DFT results

PBE gives tetragonal LaZnSbO (space group P4/nmm) a lattice constant a of 4.247 Å, a lattice constant c of 9.650 Å, a density of 6.526 g/cm³ and a mean distance to the nearest neighbour of 2.579 Å. In experiments on it, a = 4.226, c = 9.538 Å (powder, 293 K, X-ray diffraction).